First-principles data

Compound; Space group; Case; Functional; Remark; Result; lab value
Hf3Ni2Cu; P4/mmm, No. 123; -; r²SCAN; -; "density ρ 12.34 g cm⁻³; average nearest-neighbor distance 2.741 Å; cell length a 3.187 Å; c-axis lattice parameter 9.492 Å; ⟨d_NN⟩ (Ni site, 8-fold coordination) 2.738 Å"; -
NaBrF2; P63/mmc; at 16 GPa; HSE06; -; calculated smallest direct gap 2.176 eV; -
GaAl3N3As; Cm; at 2 GPa; HSE06; -; DOS within ~0.2 eV of E_F 0.037 states/eV per atom; -
MgCN2; P6_3/mmc, No. 194; -; HSE06+BSE; -; "lowest direct exciton binding energy 1.195 eV; refractive index at λ = 589 nm from the Bethe–Salpeter equation 1.890"; -
Zr3SnO8; P-43m; -; r2SCAN-L; -; V/N 11.3 Å³/atom; -
VIrGe; F-43m, No. 216; -; PBEsol; -; formation energy -0.45 eV atom⁻¹; -
ScGa4AlN6; P3m1, No. 156; -; r²SCAN; -; m_e* 0.25 m₀; -
NiAuPb2; P-3m1; -; HSE06; without LO-TO splitting; ω_max(Γ) 197 cm^-1; -
VSe; P6_3/mmc, No. 194; -0.8% isotropic strain within the (0001) plane; r²SCAN; "not the ground state; without LO-TO splitting"; ω_max(Γ) 253 cm^-1; -
FeCuC5N6O; I4mm; -1.2% biaxial strain in the (001) plane; r²SCAN; -; frequency of the lowest Γ-point optical mode (negative values denote imaginary frequencies) -27.69 cm^-1; -
BaRaSe2; Pmmn, No. 59; 2/2 superlattice; r²SCAN; -; hole effective mass m_h* harmonically averaged over directions 0.530 m₀; -
GaAlO3; R32, No. 155; -; optB88-vdW; -; calculated smallest direct gap 4.420 eV; GaAlO3 (alloy, R-3c): band gap = 6.45 eV (film, XPS energy-loss onset)
NbV2Al3; C2/m, No. 12; -; r²SCAN; -; "cell length a 9.022 Å; unit-cell parameter b 3.868 Å; c-axis lattice parameter 5.566 Å; density ρ 5.101 g cm⁻³; average nearest-neighbor distance 2.667 Å; ∠(a, c) of the conventional cell 112.4 deg"; -
CsAgC2; P4/mmm, No. 123; -; rev-vdW-DF2; -; "elastic stiffness coefficient c33 227.7 GPa; elastic stiffness coefficient c44 1.23 GPa; ν_H 0.302"; -
InGa3P4; Amm2; on the lattice of InGa3As4; r²SCAN; -; calculated energy gap 0.82 eV; -
Hf3GaN2; Immm; -; r2SCAN+SOC; -; DOS within ~0.2 eV of E_F 0.269 states/eV per atom; -
HfSn3O8; C222, No. 21; -; PBEsol; -; "frequency of the lowest Γ-point optical mode (negative values denote imaginary frequencies) 97.85 cm^-1; isotropic average of the lattice thermal conductivity tensor at 300 K 14.96 W/mK; mean κ_lat of the monoisotopic crystal at T = 300 K 15.16 W/mK"; -
WSi3O8; Immm, No. 71; -; HSE12; -; V/N 8.6 Å³/atom; -
Sc2Ag2C; R-3m, No. 166; -; PET-OMat-S (machine-learned potential); -; "elastic stiffness coefficient c44 32.65 GPa; ν_H 0.314; speed of sound (longitudinal, polycrystalline) 4.596 km s⁻¹; transverse elastic wave velocity in the polycrystal 2.394 km s⁻¹; elastic Debye temperature θ_D 306.2 K"; -
Cd2Hg3Te5; I-4m2, No. 119; -; Stillinger-Weber (force field); -; "Hill shear modulus 16.51 GPa; modulus of elasticity (Hill average) 43.84 GPa; elastic stiffness coefficient c11 66.60 GPa; elastic stiffness coefficient c12 26.68 GPa; elastic stiffness coefficient c13 34.04 GPa; elastic stiffness coefficient c33 59.11 GPa"; -
CdZn2Te3; P31m; -; OFR2; -; hole effective mass m_h* harmonically averaged over directions 0.238 m₀; -
Re3Ga; Fm-3m, No. 225; constrained to the Mn3Ga lattice; HISS; without LO-TO splitting; ω_max(Γ) 143 cm^-1; -
Fe6Co3Ni; Amm2, No. 38; -; PBEsol; -; formation energy 0.03 eV atom⁻¹; -
Er2BiO2; I4/mmm, No. 139; constrained to the La2BiO2 lattice; r²SCAN; -; net magnetic moment μ 1.13 Bohr magnetons per atom; -
Ta3AlC2; P63/mmc; -; LDA; -; DOS within ~0.4 eV of E_F 0.199 states/eV per atom; -
Mo3Ir; Pm-3n, No. 223; +2% axial strain along [111] at fixed cross-section; r²SCAN; -; "average nearest-neighbor distance 2.571 Å; shortest bond length from Ir to its first coordination sphere 2.784 Å; longest center-to-vertex distance in the Ir coordination polyhedron 2.807 Å"; -
CrZnAl2; I-4m2, No. 119; constrained to the WZnAl2 lattice; WC; -; calculated energy gap 0.00 eV; -
LiSrAs; P-6m2, No. 187; -; QSGW; -; calculated energy gap 1.67 eV; -
SrAg2Al2; I4/mmm, No. 139; -; r²SCAN; -; formation energy -0.25 eV atom⁻¹; -
Zr8AlIn; P4/m; -; r²SCAN; -; "cell length a 7.252 Å; c-axis lattice parameter 4.227 Å; density ρ 6.509 g cm⁻³; average nearest-neighbor distance 3.059 Å"; -
GaAlBAs3; Imm2, No. 44; -; PBEsol+D3(BJ)-ATM; -; frequency of the lowest Γ-point optical mode (negative values denote imaginary frequencies) 72.00 cm^-1; -
Nb3VO10; Pm; -; rVV10; -; V/N 12.7 Å³/atom; -